Calculated properties

Li2BaTe2 (I4/mmm); PBEsol; average volume per atom 27.4 Å^3/atom
2H-WSe2 (P63/mmc), +0.75% biaxial strain in the (0001) plane; rev-vdW-DF2; average volume per atom 20.9 Å^3/atom [expt.: unstrained WSe2 (P63/mmc): volume 20.15 Å³/atom (diffraction)]
Ca4Zn (I4/m); optB88-vdW; average volume per atom 34.5 Å^3/atom
CaHgO2 (P63/mmc); r²SCAN+D3(BJ)-ATM; average volume per atom 17.1 Å^3/atom